Computed values

Compound & Space group & Case & experiment & Method & Remark & Result \\
\hline
In$_2$K$_3$Br$_5$ & I4/mmm & neutral $\mathrm{v_{K}}$ (site 2 of 2), 30-atom supercell, referenced to the pure elements & - & PBEsol & - & formation enthalpy 3.10 eV \\
GaInS$_2$ & C2/c & (100)-oriented surface, d$_{slab}$ = 11.7 Å & - & LDA & - & E$_{vac}$ − E$_F$ 5.24 eV \\
Al$_5$Ga & P$\bar{6}$m2 & $\mathrm{In_{Ga}}$, 1/4 substitution & - & MS-B86bl & doubtful: it includes the strain energy of another functional's geometry & substitution energy E$_{sub}$ 0.52 eV \\
Pb2SnSSe2 & Imm2 & (010) surface, 12.0 Å film & - & MS-PBEl & - & IP 4.30 eV \\
Cu4CrSe4 & I-42m & Mo substituting for Cr, 1 in 4 & - & HSE12 & - & net μ$_{spin}$ per cell 8 μB; largest on-site spin moment 3.265 μB \\
Ni$_2$ZrSi$_2$ & I4/mmm & - & a = 3.75, c = 9.68 Å (diffraction) & r²SCAN & - & unit-cell parameter a 3.750 Å; lattice constant c 9.641 Å \\
PdNa$_2$Se$_2$ & Cmc2$_1$ & - & - & HSE06 & - & calculated width of the largest electronic gap close to E$_F$ 1.573 eV; calculated occupied-unoccupied gap 1.573 eV \\
BiSn$_3$Te$_4$ & R$\bar{3}$m & neutral $\mathrm{Sn_{i}}$, 32-atom supercell, referenced to the pure elements & - & r²SCAN & - & formation enthalpy 1.99 eV \\